Computed values

With r2SCAN+rVV10, we obtain for Ba3CdGa [Cmcm] an equilibrium crystal shape (ECS) flatness of 1.6, an equilibrium crystal shape (ECS) elongation of 1.14 and a formation energy ΔEf for a 5 nm crystallite of -0.149 eV atom⁻¹.
Calculations on CaCu2S2 [P-3m1] with r2SCAN yield a shear modulus of 38 GPa and a Young modulus of 98 GPa.
Calculations on Zr4BN2 [Cmcm] with r2SCAN+rVV10 yield a formation enthalpy of -1.4 eV atom⁻¹.
With r2SCAN+rVV10, we obtain for LiEu2Zn [P4/mmm] an equilibrium crystal shape (ECS) elongation of 1, an equilibrium crystal shape (ECS) flatness of 1.3, a proportion of the equilibrium particle surface occupied by the dominant facet type of 27 %, a Wulff-shape surface energy Σγ_hkl A_hkl/ΣA_hkl of 0.709 J/m^2, a formation energy ΔEf for a 5 nm crystallite of 0.028 eV atom⁻¹ and an equilibrium crystal shape (ECS) sphericity Ψ of 0.95.
With HSE06, we obtain for Ag2HgSiSe3S [Cm] a calculated minimum vertical gap between the valence and conduction bands of 1.20 eV.
With the study of adsorption in HSE06+D4 (starting from r2SCAN's structures), we obtain for a (010) slab of Ag2ZnSiO4 [Pc] an E_ads of H2O (HSE06+D4) of -0.80 eV, an E_ads of NH3 (HSE06+D4) of -1.07 eV and a HSE06+D4 adsorption energy difference (H2O minus NH3) of 0.27 eV.
With r2SCAN, we obtain for Ni47RhGe16 [I4/mmm] a bulk modulus B0 of 215 GPa.
Calculations on AgMgGaSe3 [Cm] with r2SCAN+rVV10 yield a total magnetic moment per atom of 0.0 μB per atom.
With r2SCAN, we obtain for PdPb2 [I4/mcm] a volume per atom of 24 A^3/atom. In experiments on PdPb2 (I4/mcm), the volume is 22.95 Å³/atom (diffraction).
With r2SCAN+U, we obtain for Y2FeCrO6 [P21/c] a bulk modulus B0 of 200 GPa.
Calculations on Y3MoO6 [R-3] with r2SCAN+U yield an energy to create one oxygen vacancy on a crystal facet of 5.09 eV.
With r2SCAN, we obtain for a (100) slab of Ta8Mn [I4/mmm] a surface energy per unit area of 2.7 J/m^2.
Calculations on the (100) surface of Mg7Sc16VO32 [P-43m] with r2SCAN (remark: may be polar) yield a surface energy per unit area of 1.5 J/m^2.
Calculations on Pr2BiTe [I41/amd] with r2SCAN+rVV10 yield a shear modulus of 32 GPa and a Young modulus of 82 GPa.
Calculations on Sc6Al2O [Fm-3m] with r2SCAN yield a surface energy γ of the lowest-energy face in its most stable termination of 1.22 J/m^2 and a work function of the most stable termination of the lowest-energy surface of 3.23 eV.
Calculations on clinoenstatite-type magnesium metagermanate with r2SCAN yield a density of 4.43 g/cm^3, a formation energy with respect to competing phases of -8 meV atom⁻¹ and a cohesive energy of 5.17 eV atom⁻¹. In the lab, MgGeO3 (ilmenite, R-3) shows a density of 4.97 g/cm³.